VAgSi2 (P4/mmm)
functional: PBEsol
bulk resistivity × MFP, c direction: 23.53 10⁻¹⁶ Ω m²

ordered YGa0.5Al0.5 (P4/mmm)
functional: HSE06
formation energy from the elements: -0.57 eV per atom

Ca2TiO4 (I4/mmm)
functional: r2SCAN
atomic volume: 12.5 Å³/atom

ordered MgSe0.5Te0.5 (I-42d)
functional: PBEsol
remark: without LO-TO splitting
highest phonon wavenumber at q = 0 (without LO–TO splitting): 301 cm⁻¹

stannite Cu2CdSnTe4
functional: r2SCAN
remark: without LO-TO splitting
highest phonon wavenumber at q = 0 (without LO–TO splitting): 187 cm⁻¹
measured: highest zone-centre phonon = 196 cm⁻¹ (powder, Raman)

Ag2B (Pnnm), on the lattice of Pt2B
functional: optB88-vdW
density of states N(E) averaged over approximately E_F ± 0.2 eV: 0.487 states/eV per atom

In3Sn (I4/mmm)
functional: PBEsol
remark: doubtful
density of states N(E) averaged over approximately E_F ± 0.2 eV: 0.425 states/eV per atom

CaPbSe2 (R-3m)
functional: PBEsol
remark: doubtful
ε_s: 26.2